- KHAs2O6 in P21/c, no. 14: r2SCAN mh* (9° from a) 24 m_e
- C7H7MgNO6 in C2/c, no. 15: r2SCAN+rVV10 m*h,b 2.7 m_e, effective hole mass parallel to a 5.7 m_e
- Cs3NdAs2O6 in P-3m1, no. 164: r2SCAN mh (∥ ab) 1.2 m_e, c-axis hole mass mh,c 2.5 m_e
- AgGaSe2 in P-4m2, no. 115: r2SCAN+rVV10 mh (∥ ab) 0.71 m_e, c-axis hole mass mh,c 0.70 m_e
- Mg3Sb2 in C2/m, no. 12: r2SCAN+rVV10 hole effective mass along a direction 22° from [10−1] 0.16 m_e, hole effective mass along a direction 5° from [101] 1.4 m_e, m*h,b 2.4 m_e [experimental value: Mg3Sb2 (P-3m1): hole mass = 0.9 m_e (single crystal, in the basal plane, 20 K, ARPES band curvature along Gamma-K)]
- Pb3Zn3WO6(PO4)2 in P321, no. 150: r2SCAN mh (∥ ab) 11 m_e, c-axis hole mass mh,c 4.4 m_e
- Ba3MnPu2O9 in P-3m1, no. 164: r2SCAN+U mh (∥ ab) 4.8 m_e
- C12H9ClMnN8 in P-1, no. 2: r2SCAN+rVV10 hole effective mass along [10−1] 18 m_e
- Li3Sc2PuS6 in C2/m: r2SCAN mh* (4° from a) 31 m_e
- AgAuO2 in P21/c, no. 14: r2SCAN m*h,b 0.77 m_e, hole effective mass along a direction 14° from [101] 0.98 m_e, hole effective mass along a direction 12° from [10−1] 3.8 m_e
- Ba2HoCu3O6 in P4/mmm: r2SCAN mh (∥ ab) 2.1 m_e
- C6H8CuIN2 in P21/c: r2SCAN+rVV10 mh* (2° from a) 0.43 m_e, valence-band hole effective mass at an angle of 2° to the reciprocal axis c* 19 m_e